TiWMn [I4mm], +2% (110) biaxial strain
functional: r²SCAN
volume: 14.4 Å³ per atom

CuAuSn [R-3m]
functional: r²SCAN
volume: 19.1 Å³ per atom

AuInSn [R3m]
functional: SevenNet-0 (machine-learned potential)
volume: 25.0 Å³ per atom

Ta$_{4}$Mo$_{3}$ [I4/mmm], uniaxial strain ∥ [100]: +2%
functional: r2SCAN-L
volume: 17.1 Å³ per atom

AlMo [C2/m]
functional: PBEsol
volume: 15.0 Å³ per atom

SnAu [Pm-3m]
functional: PET-OMat-S (machine-learned potential)
volume: 22.5 Å³ per atom
lab value: SnAu (P63/mmc): volume = 22.35 Å³/atom (diffraction)

IrCo$_{4}$Ni$_{3}$ [C2/m]
functional: r²SCAN
volume: 11.3 Å³ per atom

CdI2-type HfTe$_{2}$, -2.4% (0001) biaxial strain
functional: r2SCAN+D3(BJ)
volume: 29.6 Å³ per atom

Ge2Bi2S5 [P-3m1], +1.2% biaxial strain in the (0001) plane
functional: rev-vdW-DF2
volume: 23.7 Å³ per atom

CuHg2GaSe4 [Aem2]
functional: r²SCAN
volume: 25.4 Å³ per atom

ordered Mg$_{0.5}$Hg$_{0.5}$MnTe$_{2}$ [R3m]
functional: PBEsol
remark: not the ground state
volume: 32.2 Å³ per atom

HgZn3Se3Te [P3m1]
functional: r²SCAN
volume: 25.7 Å³ per atom

SiSSe [I-4m2]
functional: HSE06+D3
volume: 23.8 Å³ per atom

YOBr [R-3m]
functional: r2SCAN+D3(BJ)
volume: 20.8 Å³ per atom

La$_{2}$Zr$_{2}$O$_{7}$ [C2/m], +3% (001) biaxial strain
functional: HSE06
volume: 18.5 Å³ per atom
lab value: unstrained La2Zr2O7 (Fd-3m): volume = 14.35 Å³/atom (diffraction)

B$_{6}$AlPSb$_{6}$ [Imm2]
functional: SevenNet-0 (machine-learned potential)
volume: 18.6 Å³ per atom

C$_{6}$I$_{2}$N$_{4}$Se$_{2}$ [P2$_{1}$/c], at 6 GPa
functional: r2SCAN+D3(BJ)
volume: 14.2 Å³ per atom

NiAg$_{8}$ [I4/mmm]
functional: PBEsol
volume: 15.9 Å³ per atom

PtPdSi4 [R-3m]
functional: PET-OMat-S (machine-learned potential)
volume: 16.4 Å³ per atom

Na2Nb2SeS5 [Cm]
functional: PBEsol
volume: 19.6 Å³ per atom

Fe3Co3Pt2 [Fmmm], -1.5% biaxial strain in the (010) plane
functional: PBEsol
volume: 11.9 Å³ per atom

ScAgGa [P-62m]
functional: BEEF-vdW
volume: 19.0 Å³ per atom

D022 TaPd3 [I4/mmm], +2.4% uniaxial strain along [100]
functional: SevenNet-l3i5 (machine-learned potential)
volume: 15.7 Å³ per atom
lab value: unstrained TaPd3 (I4/mmm): volume = 15.01 Å³/atom (diffraction)

YSc$_{6}$InN$_{8}$ [C2/m]
functional: SevenNet-0 (machine-learned potential)
volume: 12.1 Å³ per atom

Cd$_{4}$SnSe$_{5}$ [I4/mmm], uniaxial strain ∥ [110]: -0.75%
functional: PBEsol
volume: 23.0 Å³ per atom

C$_{5}$H$_{13}$N$_{3}$O$_{3}$ [P-1], +1% (001) biaxial strain
functional: r2SCAN+rVV10
volume: 8.7 Å³ per atom
lab value: unstrained C5H13N3O3 (P-1): volume = 9.02 Å³/atom (120 K, diffraction)

NbGa$_{2}$O$_{4}$ [Imma]
functional: r²SCAN
volume: 11.2 Å³ per atom

YCuSi [P4/nmm], at 6 GPa
functional: r²SCAN
volume: 17.4 Å³ per atom
lab value: YCuSi (P63/mmc) at ambient pressure: volume = 18.49 Å³/atom (diffraction)

C54 RuAl$_{2}$
functional: PET-OMat-S+D3(BJ) (machine-learned potential)
volume: 13.6 Å³ per atom

Ta$_{8}$Li [I4/mmm]
functional: r²SCAN
volume: 17.7 Å³ per atom

ordered Cs$_{0.5}$Rb$_{0.5}$Na$_{2}$As [Pmm2]
functional: PBEsol
volume: 32.3 Å³ per atom

ordered In$_{0.25}$Ga$_{0.75}$P$_{0.5}$Sb$_{0.5}$ [Cmm2]
functional: MACE-MPA-0 (machine-learned potential)
volume: 26.5 Å³ per atom